First-principles data

tetragonal ordered Ta₀.₅Nb₀.₅Te₄ (P422) by HSEsol -> calculated band gap 0.00 eV
orthorhombic germanium(II) selenide, sheet, 3 ML by HSE06@PBE -> calculated band gap 1.39 eV [expt.: GeSe (Pnma): band gap = 1.26 eV (nanostructure, 4 layers, diffuse reflectance)]
SnGeSSe (R3m) by DFT-PBEsol -> calculated band gap 0.32 eV
(110)-oriented B3 titanium(IV) carbide surface, d_slab = 8.3 Å by DFT-PBEsol (remark: doubtful: the gap is so narrow that the bands may be crossed or inverted) -> calculated band gap 0.08 eV
monoclinic ordered In₀.₂₅Al₀.₇₅N (Cm) by HSE06@PBE -> calculated band gap 3.48 eV
tetragonal Cu₃Ba₂LuO₆ (P4/mmm) by r2SCAN+D4 -> calculated band gap 0.00 eV
monoclinic Hg₇S₂Te₅ (Cm) by HSE03 (remark: doubtful: the step to a band edge, which was taken from another method's bands, may not hold here) -> calculated band gap 0.00 eV
tungsten(IV) sulfide, sheet by DFT (LDA) -> calculated band gap 1.99 eV
trigonal ordered Al₀.₂₅In₀.₇₅N (P3m1) by PBE+D3(BJ) -> calculated band gap 0.22 eV
monoclinic Ni₃Pt (C2/m) by optB88-vdW -> calculated band gap 0.00 eV
PbBr2 (Pnma), sheet, 1 layer by HSE06@PBE -> calculated band gap 3.65 eV
(010)-oriented monoclinic Al₂ScInO₆ surface (P2₁/c), d_slab = 5.1 Å by DFT-HSE06 -> calculated band gap 3.71 eV